Computed values

Q: What does r2SCAN give for MgTe (#225) (+1.5% equibiaxial strain in (111))?
A: The strain-induced change in total energy is 3.859 meV per atom and the avg. in-plane stress (+ = tension) is 1.539 GPa.

Q: What does PBEsol give for Ba2SnO4 (#55)?
A: The average high-frequency dielectric constant is 4.447 and the directionally averaged long-wavelength refractive index is 2.109.

Q: What does PBEsol give for RbAgS (#194)?
A: The VRH shear modulus G is 20.19 GPa, the E_Hill is 51.23 GPa, the elastic stiffness c11 is 90.31 GPa, the elastic stiffness c12 is 42.46 GPa and the elastic stiffness c13 is 15.29 GPa.

Task: estimate the PBEsol result for PbHg3ZnS5 (#160) (with the lattice vectors of CdHg3ZnS5).
Answer: minimum optical phonon frequency ω_min at the Γ point (imaginary modes negative) -28.30 cm⁻¹

Task: estimate the HSE06 result for Ti2PdSb3 (#115) (with the lattice vectors of Hf2PdSb3).
Answer: minimum optical phonon frequency ω_min at the Γ point (imaginary modes negative) 36.56 cm⁻¹

Task: estimate the PBEsol result for SnGe (#53).
Answer: average DOS within approximately ±0.2 eV of the Fermi level 0.107 states/eV per atom

Task: estimate the HSE06 result for La2Ag3AuSi4 (#21) (at 4.5 GPa).
Answer: average DOS within approximately ±0.2 eV of the Fermi level 0.192 states/eV per atom

Q: What does LDA give for NiCuIn4 (#123) (at 3 GPa)?
A: The average DOS within approximately ±0.2 eV of the Fermi level is 0.346 states/eV per atom.

Task: estimate the r2SCAN result for Hf4AgGaN2 (P-6m2).
Answer: e-ph resistivity at room temperature (I ∥ ab) 29.03 uOhm cm, phonon-limited electrical resistivity ρ_c at room temperature 68.61 uOhm cm and electron mean free path at room temperature 5.582 nm

Task: estimate the PBEsol result for Ge3C (#186).
Answer: average DOS within approximately ±0.2 eV of the Fermi level 0.194 states/eV per atom, VRH shear modulus G 48.66 GPa, E_Hill 124.6 GPa, elastic stiffness c11 143.4 GPa, elastic stiffness c12 68.88 GPa and elastic stiffness c13 51.91 GPa

Q: What does PBEsol+DMFT give for Cu3Au-type Mn3Ge ((001) plane strained biaxially by +2%, remaining dimensions unchanged)?
A: The largest local d moment surviving at long times in the paramagnet is 3.099 μ_B and the largest equal-time local magnetic moment of any d shell is 3.377 μ_B.

Task: estimate the LDA result for Au (Fm-3m) (+1.5% biaxial strain in the (111) plane).
Answer: atomic volume 16.8 A^3/atom
Measurements on unstrained Au (Fm-3m) find a volume of 16.88 Å³/atom (293 K, diffraction).

Q: What does PET-MAD-S 1.6 (machine-learned potential) give for BaSrPt2Ge6 (#38) (-1.5% [001] uniaxial strain)?
A: The atomic volume is 21.0 A^3/atom.

Task: estimate the optPBE-vdW result for AlSnTe3 (#162).
Answer: theoretical bandgap energy 0.33 eV

Q: What does mTASK give for CaO3 (#41)?
A: The hole effective mass (harmonic mean over directions) is 2.103 m_e.

Q: What does HSE06 give for Al2NP (#31) (with the lattice vectors of Ga2NP)?
A: The theoretical minimum direct energy gap is 1.026 eV.

Task: estimate the PBEsol result for MgZn4Se5 (#119) (-1.5% equibiaxial strain in (001)).
Answer: static k value 9.5

Q: What does HSE06 give for Y2TiNbGe2 (#115)?
A: The compression modulus is 102 GPa.

Task: estimate the PBEsol result for CsZnGaF6 (#149).
Answer: static k value 5.8

Task: estimate the PBEsol result for wurtzite BeO (#186).
Answer: atomic volume 6.9 A^3/atom
In experiments on BeO (P63mc), the volume is 6.90 Å³/atom (diffraction).

Q: What does LAK give for GePb5C2 (#25)?
A: The atomic volume is 29.1 A^3/atom.

Q: What does HSE06 give for Mg2NbPd3 (#123) ((100) plane strained biaxially by +2%, remaining dimensions unchanged)?
A: The average DOS within approximately ±0.2 eV of the Fermi level is 0.370 states/eV per atom and the avg. in-plane stress (+ = tension) is 5.043 GPa.

Q: What does LDA give for YScS2 (P4/mmm)?
A: The atomic volume is 18.4 A^3/atom.

Task: estimate the BEEF-vdW result for MgCdSSe (#186).
Answer: conduction-band effective mass 0.16 m_e

Task: estimate the r2SCAN result for LaY2Tl3Se6 (#12).
Answer: theoretical density 6.426 g/cm3, mean nearest-neighbour (NN) spacing 2.997 Å, length of lattice vector a 7.369 Å, b-axis length 12.75 Å, lattice constant c 8.100 Å and conventional unit cell angle β 107.6 degrees

Q: What does PET-MAD-S 1.6 (machine-learned potential) give for Fr2Na3Br2Cl3 (#8)?
A: The compression modulus is 17 GPa.

Task: estimate the PBEsol result for Ba2Mg2Sb2O (#194) (remark: without LO-TO splitting).
Answer: ω_max(Γ) 621 cm⁻¹

Q: What does PBEsol give for BaEu4La (#123) (remark: without LO-TO splitting)?
A: The ω_max(Γ) is 93 cm⁻¹.

Task: estimate the r2SCAN result for ZrAuCuZn (#216).
Answer: atomic volume 16.3 A^3/atom

Q: What does PET-OMat-S (machine-learned potential) give for BaCa2FeO5 (#71)?
A: The elastic Debye temperature θ_D is 456.2 K.

Task: estimate the r2SCAN result for BaZnGa (#194) (with the lattice vectors of SrZnGa).
Answer: product of resistivity and electron mean free path along the c direction 11.48 10⁻¹⁶ Ω m²

Task: estimate the rVV10 result for TlTeH (#2) (+0.8% equibiaxial strain in (100)) (remark: doubtful: the result may have an error that comes from the set-up or the analysis).
Answer: minimum optical phonon frequency ω_min at the Γ point (imaginary modes negative) -124.0 cm⁻¹